| Compound | Symmetry | Case | Functional | Remark | Computed largest energy gap near the Fermi level [eV] | experimental value |
|---|---|---|---|---|---|---|
| InGa3O6 | R3, no. 146 | neutral Ga monovacancy (VGa) (site 2 of 3), 40-atom cell | PBEsol | doubtful | 2.158 | In0.5Ga1.5O3 (alloy, monoclinic beta-Ga2O3 type (dominant), C2/m): band gap 4.55 eV (film) |